Calculated properties

Within DD-RSH-CAM, ZnErCsSe3 in Cmcm (geometry optimized at the r²SCAN+rVV10 level) (remark: 4f levels left out) is found to have a theoretical least direct gap of 3.74 eV. Experimentally, ZnErCsSe3 (Cmcm) has an optical gap of 2.56 eV (for the face normal to the 10.9 Å axis, at an unstated temperature, by optical absorption, on a single crystal).
Within PBE+U, inverse spinel triiron tetraoxide is found to have a magnetic moment of 0.6 μB per atom. Measurements on it find a saturation moment per atom of 0.586 μB (inverse spinel, low temperature).
B33 NiZr in Cmcm was studied in PBE+D3, where its formation energy equals -0.5 eV per atom. As measured, it has a formation enthalpy of -101 kJ/mol (298 K, direct synthesis calorimetry).
Within RPBE, full-Heusler SnTiNi2 is found to have a volume of 15 Å³ per atom. Experiment gives it a volume of 14.11 Å³/atom (diffraction).
Within revPBE, orthorhombic CaZrO3 in Pnma is found to have a bulk modulus of 142 GPa. Experimentally, it has a bulk modulus of 154 GPa (high-pressure diffraction).
Within rVV10, TiBaSi3O9 in P-6c2 is found to have an elastic constant C33 of 206 GPa, an elastic constant C44 of 54.4 GPa and an elastic constant C66 of 58.0 GPa.
potassium monoferrite (KFeO2) in Pbca was studied in vdW-DF-cx, where its theoretical least direct gap equals 1.67 eV.
antifluorite dilithium telluride was studied in HSEsol, where its theoretical least direct gap equals 4.01 eV.
Within r2SCAN+rVV10, Hg3AsS4Br in P63mc is found to have a formation energy of -0.3 eV per atom.
alpha-beryllium dihydride was studied in rVV10, where its lattice constant a equals 4.117 Å, its lattice constant b equals 9.033 Å and its lattice constant c equals 7.643 Å. In the lab, BeH2 (Ibam) shows a = 4.16, b = 9.082, c = 7.707 Å (diffraction, on the paper's own axes).
Within r2SCAN, corrected for spin-orbit coupling, caesium tetrachloromercurate (Cs2HgCl4) in Pnma is found to have a theoretical least direct gap of 3.43 eV.
Within HSE06+D3, C14 zirconium dialuminide is found to have a volume of 17 Å³ per atom.